Calculated properties

According to DFT (r2SCAN), MgInAlSe2S2 (space group C2, #5) has a direction-averaged optical dielectric constant of 4.897 and a directionally averaged long-wavelength refractive index of 2.213.

At the hybrid DFT (HSE06) level, Ga2AsBi (space group I-42d, #122) (remark: doubtful: it includes the strain energy of another functional's geometry) shows a heat of formation of -0.22 eV per atom.

According to PET-OMAD-S (machine-learned potential), MgCaO2 (space group Pmmn) has a K_0 of 127 GPa.

In the lab, unstrained BN (hexagonal, P63/mmc) shows a band gap of 6.4 eV (approximate). At the TASK level, h-BN (space group P63/mmc, #194) (biaxially strained by +1.2% in the (0001) plane) shows a calculated band-gap energy of 5.76 eV.

When unstrained Ir (Fm-3m) is measured, the band gap is 0 eV (a metal, no gap). At the r2SCAN+D3(BJ) level, fcc Ir (space group Fm-3m) (-0.75% uniaxial strain along [111]) shows a calculated band-gap energy of 0.00 eV.

According to WC, InSb-IV (space group Cmcm) has a DOS within ~0.4 eV of E_F of 0.380 states/eV per atom.

According to DFT (r2SCAN), RuIn3 (space group P42/mnm) (+3.6% shear strain between [001] and [110]) (remark: without LO-TO splitting) has a highest Γ-point phonon frequency of 247 cm^-1.

According to r2SCAN+D3(BJ), Ba2Sr3CaO6 (space group C2/m) has a heat of formation of -2.96 eV per atom.

According to rVV10, Sn3TeSe8 (space group R-3m, #166) (+1.5% shear, axes [11-20] and [0001]) has a wavenumber of the lowest-lying optical phonon at the Brillouin zone centre (negative if imaginary) of 45.81 cm^-1.

According to DFT (PBEsol), SrYGa4 (space group I-4m2, #119) has an elastic modulus C33 of 148.8 GPa, an elastic modulus C44 of 45.47 GPa, a VRH Poisson's ratio of 0.244, a longitudinal sound speed in the polycrystalline material of 4.546 km/s, a speed of sound (shear waves, polycrystal) of 2.646 km/s and a Debye temperature from elastic constants of 311.2 K.

At the DFT (r2SCAN) level, NaBa2AgBr6 (space group R3, #146) (under 1 GPa) shows a wavenumber of the lowest-lying optical phonon at the Brillouin zone centre (negative if imaginary) of 43.99 cm^-1, a direction-averaged optical dielectric constant of 3.278, a directionally averaged long-wavelength refractive index of 1.810 and an extraordinary minus ordinary refractive index of -0.034.

According to HISS+SOC, NbPt2Cu (space group Pmmm) has a calculated band-gap energy of 0.00 eV.

At the HISS+SOC level, TaAu2 (space group P63/mmc) (on the lattice of TaRh2) shows a DOS within ~0.2 eV of E_F of 0.408 states/eV per atom.

At the PET-MAD-S 1.6 (machine-learned potential) level, InGaF6 (space group R-3, #148) shows a K_0 of 33 GPa.

At the hybrid DFT (HSE06) level, HfPd2Al (space group P63/mmc) (remark: doubtful: it includes the strain energy of another functional's geometry) shows a heat of formation of -0.98 eV per atom.

According to optB88-vdW, GaAl3P3As (space group Pmm2, #25) has a volume of 21.5 Å³ per atom.

At the DFT (PBEsol) level, Rb2CdF2I2 (space group I4/mmm, #139) (biaxially strained by -1% in the (001) plane) shows a volume of 27.6 Å³ per atom.

At the hybrid DFT (HSE06) level, Sn3PbSSe2Te (space group Pmm2, #25) (remark: doubtful: the cell and its end members may not have kept one structure) shows an enthalpy of mixing ΔH_mix from the Pmm2 end members Pb4SSe2Te and Sn4SSe2Te of -1.264 meV per atom.

At the hybrid DFT (HSE06) level, PtIr2Cu3 (space group P-6m2, #187) (biaxially strained by +0.75% in the (0001) plane) (remark: without LO-TO splitting) shows a highest Γ-point phonon frequency of 228 cm^-1.

At the N12-SX level, SrMoF6 (space group P312) (+1.6% biaxial strain in the (11-20) plane, other dimensions held) shows a highest spin magnetic moment among all atomic sites of 1.722 Bohr magnetons.

According to DFT-LDA, GaAl4N2P3 (space group I-4m2) (+0.8% biaxial strain in the (001) plane) has a calculated band-gap energy of 0.00 eV.

According to vdW-DF-cx, V3S2 (space group I4/mmm) has a calculated band-gap energy of 0.00 eV.

According to LDA+U, V4SnO2Se (space group P-6m2, #187) has a volume of 12.8 Å³ per atom.

According to DFT (r2SCAN), InGa2Al3P6 (space group Pmm2, #25) has a heat of formation of -0.60 eV per atom.

According to PBEsol+DMFT, TiSiC2 (space group P-4m2, #115) (-1% axial strain in the [110] direction) has a largest local d moment surviving at long times in the paramagnet of 0.000 Bohr magnetons and a largest unscreened (instantaneous) d-shell local moment of 1.442 Bohr magnetons.

At the LDA+SOC level, Sn2STe3 (space group P-3m1, #164) shows a DOS within ~0.4 eV of E_F of 0.536 states/eV per atom.

According to DFT-LDA, Nb3V2Zn (space group Cmmm, #65) has a DOS within ~0.4 eV of E_F of 1.201 states/eV per atom.

At the DFT (r2SCAN) level, RhCu2Al (space group I4/mmm, #139) shows a volume of 12.6 Å³ per atom.

According to vdW-DF3-opt1, Sc4IrPd3 (space group P4/mmm, #123) has a volume of 17.2 Å³ per atom.

According to optB88-vdW, ZrTiSn (space group P4/nmm, #129) has a DOS within ~0.2 eV of E_F of 0.981 states/eV per atom.

According to DFT (PBEsol), Au2AgSn2 (space group P-3m1) (on the lattice of Pd2AgSn2) has an isotropically averaged Drude plasma energy of 7.206 eV, an intraband plasma frequency ω_p (E ∥ ab) of 6.370 eV, a Drude plasma energy ħω_p along the c axis of 8.638 eV, a direction-averaged resistivity scaling figure of merit (ρ_0λ) of 10.93 10⁻¹⁶ Ω m², an ab-plane ρ × λ of 13.26 10⁻¹⁶ Ω m² and a ρλ along the c-axis of 8.093 10⁻¹⁶ Ω m².

According to DFT (r2SCAN), MgHg2ZnS4 (space group P3m1) has a wavenumber of the lowest-lying optical phonon at the Brillouin zone centre (negative if imaginary) of 19.59 cm^-1, a κ_l,avg (300 K) of 1.481 W/(m K), a lattice contribution to the thermal conductivity normal to the c axis at room temperature of 1.968 W/(m K) and an average κ_L at room temperature (isotopically pure) of 1.515 W/(m K).